[PBE+D3(BJ)] trigonal Te, -2% uniaxial strain along [11-20]: cell volume per atom = 31.7 Å^3/atom [measured: unstrained Te (P3121): volume 34.00 Å³/atom (diffraction)]
[PBEsol] Na₂Cu₄S₃ (space group C2/m), +2.4% biaxial strain in the (010) plane: cell volume per atom = 16.6 Å^3/atom [measured: unstrained Na2Cu4S3 (C2/m): volume 16.50 Å³/atom (diffraction)]
[PBEsol] TaVN2 (space group Imm2): cell volume per atom = 9.6 Å^3/atom
[PET-OMat-S (machine-learned potential)] CaNi₂O₄ (space group Cmcm): cell volume per atom = 10.4 Å^3/atom
[GFN1-xTB (tight binding)] PbGeSi₄N₈ (space group R3m): cell volume per atom = 10.0 Å^3/atom
[PBE] Ta₃NbCo₈ (space group R3m): cell volume per atom = 12.6 Å^3/atom
[SevenNet-0 (machine-learned potential)] LaRu₂Si₂ (space group I4/mmm): cell volume per atom = 18.0 Å^3/atom
[EAM (force field)] W₇Mo (space group C2/m), +0.8% uniaxial strain along [010]: cell volume per atom = 15.9 Å^3/atom
[PET-OMAD-S (machine-learned potential)] MgReSbBi (space group I4/mmm): cell volume per atom = 21.9 Å^3/atom
[PBEsol] cubic Laves phase NbCr₂, +2.4% biaxial strain in the (001) plane: cell volume per atom = 13.7 Å^3/atom [measured: unstrained NbCr2 (Fd-3m): volume 14.13 Å³/atom (diffraction)]
[revPBE] L10 NiFe (space group P4/mmm): cell volume per atom = 11.7 Å^3/atom [measured: volume 11.49 Å³/atom (diffraction)]
[PBEsol] alpha-Ga2O3 (space group R-3c), -1% uniaxial strain along [0001]: cell volume per atom = 9.7 Å^3/atom [measured: unstrained Ga2O3 (C2/m): volume 10.44 Å³/atom (273 K, diffraction)]